Crystal & Symmetry & System & Functional & Remark & Result & experiment \\
\hline
InSbPAs & Pmm2, No. 25 & (010) plane strained biaxially by +0.75% & PET-OMAD-S (machine-learned potential) & - & ΔE vs. the undeformed cell 0.762 meV atom⁻¹; average in-plane normal stress (+ tensile, − compressive) 0.646 GPa & - \\
Ga$_{4}$AlN$_{5}$ (gallium aluminum nitride) & R$\bar{3}$m, No. 166 & - & SevenNet-l3i5 (machine-learned potential) & - & modulus of rigidity (Hill average) 102.1 GPa; Young's modulus (Voigt–Reuss–Hill average) 265.3 GPa; C$_{11}$ 418.4 GPa; C$_{12}$ 143.1 GPa; C$_{13}$ 97.91 GPa; C$_{33}$ 465.7 GPa & - \\
HgHfNSb & P3m1, No. 156 & - & PET-MAD-S 1.6 (machine-learned potential) & - & atomic volume 24.7 Å^3/atom & - \\
Al$_{4}$P$_{2}$AsSb & Pmm2, No. 25 & +1% strain applied along the [010] axis & GFN1-xTB (tight binding) & - & atomic volume 22.3 Å^3/atom & - \\
InGa3Se4 & Cm & +0.75% uniaxial strain along [100] & PBE+D3(BJ) & - & average electron effective mass 0.10 mₑ & - \\
cubic BaZrO$_{3}$ & Pm$\bar{3}$m, No. 221 & +2.25% strain applied along the [001] axis & r2SCAN & - & atomic volume 15.1 Å^3/atom & unstrained BaZrO3 (Pm-3m): volume = 14.73 Å³/atom (diffraction) \\
In$_{2}$AlGaP$_{4}$ (indium aluminum gallium phosphide) & Pm, No. 6 & - & PBE & - & atomic volume 23.5 Å^3/atom & - \\
cubic ZrOS & - & - & PBE & - & modulus of rigidity (Hill average) 52.41 GPa; Young's modulus (Voigt–Reuss–Hill average) 138.7 GPa; C$_{11}$ 199.2 GPa; C$_{12}$ 97.12 GPa; C$_{44}$ 53.33 GPa & - \\
Ti$_{3}$VO$_{8}$ (titanium vanadium oxide) & P$\bar{4}$m2, No. 115 & +3% strain applied along the [001] axis & PBE & - & max. atomic spin moment m$_{s}$ 0.979 μB; ΔE vs. the undeformed cell 3.094 meV atom⁻¹; axial stress under uniaxial loading (tensile positive) 2.764 GPa & - \\
Co$_{4}$Pd intermetallic & Cmcm, No. 63 & - & PBE & - & N(E) within ~0.2 eV of E$_{F}$ 0.867 states/eV per atom; spin polarization near E$_{F}$ -64.16 %; max. atomic spin moment m$_{s}$ 1.883 μB & - \\
HgZn3S2Se2 & P3m1 & - & SevenNet-0 (machine-learned potential) & - & C$_{44}$ 17.26 GPa; polycrystalline Poisson's ratio ν (Hill average) 0.339; longitudinal wave speed c$_{L}$ in a polycrystal 3.886 km/s; transverse elastic wave velocity in the polycrystal 1.917 km/s; Debye temperature from elastic constants 223.4 K & - \\
Mg6SSe4Te & P3m1 & - & PBEsol & - & formation energy -1.16 eV per atom & - \\
InGaAlAs$_{3}$ (indium gallium aluminum arsenide) & Imm2, No. 44 & - & MS2 & - & theoretical smallest valence-to-conduction band gap at the same k-point 0.930 eV & - \\
cubic perovskite SrTiO$_{3}$ & - & (110) plane strained biaxially by -2.4% & PBEsol & - & average electronic part of the relative permittivity 6.347 & unstrained SrTiO3 (Pm-3m): electronic permittivity = 5.8 (powder, infrared reflectivity fit) \\
Ga$_{3}$AlSb$_{4}$ (gallium aluminum antimonide) & R3m, No. 160 & +1.12% shear deformation between [0001] and [1$\bar{1}$00] & LAK & - & theoretical energy band gap 0.90 eV & - \\
Ga$_{8}$P$_{3}$NAs$_{4}$ & R3m, No. 160 & (0001) plane strained biaxially by +1.5% & PBEsol & - & cell length a 7.796 Å; c-axis lattice parameter 18.74 Å; calculated density 4.869 g/cm3; mean nearest-neighbour (NN) spacing 2.274 Å; shortest As–neighbor distance in the first coordination shell 2.397 Å; maximum first-shell bond length around arsenic 2.476 Å & - \\
Ag$_{2}$V$_{3}$S$_{6}$Te & P$\bar{6}$2m, No. 189 & - & LDA & - & formation energy -0.91 eV per atom & - \\
ZrTe$_{2}$ (zirconium telluride) & - & sheet & PBEsol & - & mean nearest-neighbour (NN) spacing 2.877 Å; thickness t measured between outermost atomic centres 3.630 Å; cell length a 3.866 Å; avg. NN distance at the Te site (3 neighbors) 2.877 Å & - \\
Sn$_{2}$Ge$_{2}$SeTe$_{3}$ & - & sheet, biaxially strained in plane by -0.8% & rev-vdW-DF2 & - & mean nearest-neighbour (NN) spacing 2.793 Å; thickness t measured between outermost atomic centres 8.911 Å; shortest Se–neighbor distance in the first coordination shell 2.735 Å; maximum first-shell bond length around selenium 2.889 Å & - \\
Ta$_{2}$O$_{5}$ (tantalum oxide) & Pmm2, No. 25 & -1.5% strain applied along the [010] axis & PBEsol & - & atomic volume 12.3 Å^3/atom & unstrained Ta2O5 (Pmmm): volume = 12.73 Å³/atom (diffraction) \\
MnO (manganese oxide) & C2/m, No. 12 & - & PBE & - & net magnetization 1.80 μ_B/atom & - \\
W$_{3}$MoSe$_{4}$Te$_{4}$ & P3m1, No. 156 & (0001) plane strained biaxially by -2% & rev-vdW-DF2 & - & atomic volume 22.3 Å^3/atom & - \\
BaCaTi$_{2}$O$_{6}$ (barium calcium titanium oxide) & Pmm2, No. 25 & +4.5% strain applied along the [010] axis & MACE-MPA-0 (machine-learned potential) & - & ΔE vs. the undeformed cell 9.816 meV atom⁻¹; axial stress under uniaxial loading (tensile positive) 6.156 GPa & - \\
Ga$_{2}$SeS & - & sheet & PBE & doubtful & ionization energy 5.91 eV & - \\
Mg$_{2}$RuO$_{4}$ (magnesium ruthenium oxide) & Cmce, No. 64 & - & SCAN & doubtful: the run may have ended in a false, metastable or unconverged electronic or spin state & N(E) within ~0.4 eV of E$_{F}$ 0.730 states/eV per atom; spin polarization near E$_{F}$ -1.72 %; max. atomic spin moment m$_{s}$ 0.078 μB & - \\
CsKMgSe$_{2}$ (cesium potassium magnesium selenide) & P$\bar{4}$m2, No. 115 & at 4.5 GPa & GLLB-SC & doubtful & directionally averaged hole effective mass (harmonic mean) 1.346 mₑ & - \\
BaPbZr2O6 & Pmm2 & - & LAK & - & average electron effective mass 0.71 mₑ & - \\
MoS$_{2}$ (molybdenum sulfide) & - & sheet & PBE & - & average two-dimensional elastic modulus E$_{2D}$ 124.3 N/m & - \\
VN (vanadium nitride) & Fm$\bar{3}$m, No. 225 & at 10 GPa & PBEsol & - & atomic volume 8.2 Å^3/atom & VN (Fm-3m) at ambient pressure: volume = 8.79 Å³/atom (diffraction) \\
NbW$_{3}$S$_{7}$Se & Pm, No. 6 & (001) plane strained biaxially by -2% & LDA & - & ΔE vs. the undeformed cell 13.42 meV atom⁻¹; average in-plane normal stress (+ tensile, − compressive) -6.438 GPa & - \\
HfWN2 & Cm & - & r2SCAN & - & N(E) within ~0.4 eV of E$_{F}$ 0.343 states/eV per atom & - \\
ScPS2Te2 & C2 & - & PET-OMAD-S+D3(BJ) (machine-learned potential) & - & modulus of rigidity (Hill average) 18.50 GPa; Young's modulus (Voigt–Reuss–Hill average) 45.39 GPa & - \\